Hf5MnRu4 (#123) by r²SCAN → volume 16.6 Å³ per atom
SrCu2SnSe4 (I-4), (110) surface by r²SCAN → surface energy 0.37 J/m²
LiLa4CoO8 (#65) by r²SCAN → calculated band gap 1.73 eV
Ca2CuGa (#11) by r²SCAN → energy of formation -0.31 eV per atom
TaSb3O8 (#7) by r²SCAN → net moment 0.00 μB per atom
BiSb2Te3 (#164) by r2SCAN+rVV10 → elongation of the equilibrium shape 1, flatness of the equilibrium shape 2.7, share of the equilibrium shape on its main form of face 53 %, mean surface energy of the equilibrium shape 0.30 J/m², formation energy of a 5 nm particle -0.065 eV per atom, sphericity of the equilibrium shape 0.78
Mn17Fe12 (#217), (110) surface plane by r²SCAN → surface energy 1.72 J/m²
YAlGeO5 (#55) by r²SCAN → shear modulus 107 GPa, Young's modulus 273 GPa
Sc2H3As3O9 (#62) by r²SCAN → volume 12.8 Å³ per atom
GdScO2 (R-3m) by HSE → calculated band gap 0.00 eV
Tl2Pb2Te3 (#15), (310) surface plane by r2SCAN+rVV10 (remark: perhaps lowered by a distortion) → surface energy 0.34 J/m²
Pb4SeS3 (R-3m) by r²SCAN → net moment 0.00 μB per atom
ordered BeSnAs0.5P1.5 (#5) by HSEsol → net moment 0.00 μB per atom
Bi6TeO12 (#148), (11-20) surface plane, sites: 1 by the study of adsorption in the RPA (on RPBE's orbitals and r2SCAN's structures) → adsorption energy of H in the RPA 0.42 eV
DyPaO4 (#123) by HSE (remark: 4f levels left out) → calculated least direct gap 4.30 eV, calculated band gap with spin-orbit coupling 3.91 eV
NdPt3Cu2 (P6/mmm) by r²SCAN → shear modulus 74 GPa, Young's modulus 194 GPa
ZnSn3Nb2O9 (Cm) by r²SCAN → density 5.78 g/cm³, energy above competing phases 88 meV/atom, cohesive energy 5.34 eV/atom
Ba2Ga3Ge (#69) by r²SCAN → energy of formation -0.64 eV per atom
Ag2HgSiSe4 (#121), Co_i center by the study of a defect in HSE06 (with r2SCAN+rVV10's lattice and size correction) → defect's deepest level by HSE06, from the nearer band edge 0.25 eV
Nb2VC3 (#12) by r²SCAN → density 7.15 g/cm³, energy above competing phases 75 meV/atom, cohesive energy 7.29 eV/atom, states at Fermi level 0.36 per eV per atom
wurtzite-stannite copper zinc germanium sulfide by HSE → calculated least direct gap 1.82 eV, calculated band gap with spin-orbit coupling 1.82 eV [measured: smallest direct gap = 2.38 eV (300 K, electrolyte electroreflectance), band gap = 2.0 eV (orthorhombic)]
Ba3Pt8Tl (#160), (0001) surface plane by r²SCAN → surface energy 0.98 J/m²
Pd5Au7 (#12) by r2SCAN+rVV10 → energy of formation -0.11 eV per atom
Rb2Pb2Te3 (#15) by r2SCAN+rVV10 → energy of formation -0.80 eV per atom